PET-OMat-S (machine-learned potential) gives Mg2Si (Fm-3m) (-2.4% uniaxial strain along [111]) a strain energy Es of 3.990 meV atom⁻¹ and a uniaxial stress (tension positive) of -2.455 GPa.
DFT (r2SCAN) gives δ-hafnium nitride (at 4.5 GPa) a V/N of 11 Å³/atom. Experiment gives HfN (Fm-3m) at ambient pressure a volume of 11.53 Å³/atom (diffraction).
DFT (r2SCAN) predicts that Li3Au (Fm-3m) (+3% strain applied along the [001] axis) has a uniaxial stress (tension positive) of 0.206 GPa.
DFT-PBE predicts that Ge3Si (P-4m2) has a V/N of 23 Å³/atom.